Computed values

When SnTa2MoTeSe2S3 (P-1) is calculated with DFT-r2SCAN, the high-frequency dielectric constant ε∞ is 14.81, the frequency of the lowest-lying optical mode is 28 cm^-1, the highest zone-centre vibrational frequency including the LO shift is 379 cm^-1, the average Born effective charge of Mo is -3.39 e and the maximum principal refractive index n_max is 4.07.
We ran DFT-r2SCAN on Co3Cu2Al9 (P63/mmc) and found that its net spin moment is 0.00 μB/atom.
We ran DFT-HSE06 on Ca2SnO4 (P-62m) and found that its computed energy band gap is 4.38 eV. When Ca2SnO4 (Pbam) is measured, the band gap is 5.05 eV.
When MoS2 (P6_3/mmc) is calculated with HSE06+D3, the volume per atom is 16.7 Å³ per atom. Measurements on it find a volume of 17.73 Å³/atom (diffraction).
We ran r2SCAN+U on Ag2Ni3Mn3FePd(AsO4)2(PO4)4 (C2) and found that its maximum magnetic moment on an individual atom is 4.27 μ_B, its saturation magnetization is 0.00 T and its FM stabilisation energy against the most favourable competing order is -8 meV per magnetic atom.
When PrCuIn (P-62m) is calculated with phonons alone in r2SCAN, at 300 K, the electron MFP at 300 K from r²SCAN is 4.1 nm.
When Na2PdTeSe (Imm2) is calculated with QSGW with the vertex, the fundamental gap from vertex-corrected quasiparticle self-consistent GW is 0.84 eV and the lowest direct QP bandgap (QSGW incl. vertex correction) is 1.86 eV.
When LiMgIn3P4 (I222) (bands: hse06, direction: fastest, kelvin: 300, field: 100, length: 50) is calculated with ensemble Monte Carlo (on r2SCAN's valleys corrected by HSE06), the maximum electron drift velocity is 1.95 10⁷ cm/s, the applied field needed to bring electrons to 90% of their highest drift velocity is 18 kV/cm, the field E_peak of maximum electron drift velocity is 26 kV/cm, the percentage fall in electron velocity from its maximum on doubling the field is 24 %, the v_drift (electrons, F = 100 kV/cm) is 1.10 10⁷ cm/s and the average energy per electron in an electric field of 100 kV/cm is 0.528 eV.